Calculations on ordered GeS0.75Se0.25 in R-3m, #166 with PET-OMAD-S (machine-learned potential) yield a lowest optical phonon at the zone centre (negative if imaginary) of -88.27 cm⁻¹.
With r2SCAN, we obtain for an atomically thin sheet of NbWTiS6 (remark: doubtful: it includes the strain energy of another functional's geometry) a formation energy of -1.11 eV per atom.
With PBE, we obtain for ordered HgS0.5Te0.5 in P3m1, #156 a formation energy of -0.17 eV per atom.
With PBEsol, we obtain for CsCl-type NiGa an elastic constant C44 of 93.17 GPa and a Poisson's ratio (Hill average) of 0.374.
Calculations on MnSnN2 in P3m1 with rev-vdW-DF2 yield a volume of 14.7 Å³ per atom.
With PBE, we obtain for InGa2AlAs4 in R3m, #160 (-2% uniaxial strain along [0001]) a lattice constant a of 4.155 Å, a lattice constant c of 39.83 Å, a density of 4.859 g/cm³, a mean distance to the nearest neighbour of 2.484 Å, a shortest distance from Al to its first shell of neighbours of 2.443 Å and a longest distance from Al to its first shell of neighbours of 2.510 Å.
With PET-OMat-S (machine-learned potential), we obtain for CrTiCN in R3m, #160 (remark: not the ground state) a volume of 9.4 Å³ per atom.
With PBEsol, we obtain for Nb2MoVSe8 in Pm, #6 (remark: doubtful) a density of states within about 0.4 eV of the Fermi level of 0.717 states/eV per atom.
Calculations on SnCdSi2O6 in C2/c, #15 with SCAN (remark: doubtful: it includes the strain energy of another functional's geometry) yield a formation energy of -2.35 eV per atom.
With GW (G₀W₀@PBEsol), we obtain for ordered MgS0.5Se0.5 in P-4m2, #115 a calculated smallest direct gap of 4.192 eV.
Calculations on CoCuAl in F-43m, #216 with LDA yield a net magnetic moment of 0.17 μB per atom.
Calculations on Mg2Pb4S5Se in P3m1, #156 (on the lattice of Mg2Hg4S5Se) with PBE yield a mean electron effective mass of 0.91 electron masses.
With PBEsol, we obtain for Na2CoGaO4 in P-3m1 a mean electron effective mass of 1.94 electron masses.
Calculations on AgVS2 in C2/m, #12 (on the lattice of AgCrS2) with PBEsol yield a density of states within about 0.4 eV of the Fermi level of 0.649 states/eV per atom and a largest spin moment on one atom of 1.209 μB.
Calculations on ilmenite TiFeO3 (+2% biaxial strain in the (0001) plane) with PET-OMat-S (machine-learned potential) yield a volume of 11.2 Å³ per atom. When unstrained TiFeO3 (R-3) is measured, the volume is 10.53 Å³/atom (diffraction).
With MACE-MPA-0 (machine-learned potential), we obtain for ZrMoN2 in P-6m2, #187 a volume of 11.2 Å³ per atom.
With PBE, we obtain for B20 CoSi in P213, #198 (-1% biaxial strain in the (001) plane) an energy relative to the unstrained cell of 2.861 meV/atom and a mean in-plane stress, positive in tension of -4.173 GPa.
Calculations on WSeTe in P-3m1, #164 (+2% biaxial strain in the (0001) plane) with r2SCAN+D3(BJ) yield a lowest optical phonon at the zone centre (negative if imaginary) of 21.71 cm⁻¹.
Calculations on BaI2 in Fm-3m, #225 with TPSS yield a shear modulus (Hill average) of 7.61 GPa, a Young's modulus (Hill average) of 20.19 GPa, an elastic constant C11 of 37.15 GPa, an elastic constant C12 of 10.42 GPa and an elastic constant C44 of 5.13 GPa.
With rev-vdW-DF2, we obtain for GeO in Pmn21, #31 a hole mass (harmonic mean over directions) of 0.517 m_e.
Calculations on GeSc2SeTe3 in Imm2, #44 with LDA yield a calculated band gap of 0.15 eV.
With r2SCAN, we obtain for 10H-ZnS (-0.5% uniaxial strain along [11-20]) a mean electron effective mass of 0.20 electron masses. In experiments on unstrained ZnS (hexagonal (C6v)), the electron mass is 0.28 m_e (single crystal).
With PBEsol, we obtain for Sr2AlTaO6 in C2/m, #12 (remark: doubtful) a hole mass (harmonic mean over directions) of 1.108 m_e.
Calculations on Li2CdSiSe4 in I-4, #82 with PET-MAD-S 1.6 (machine-learned potential) yield a volume of 24.3 Å³ per atom.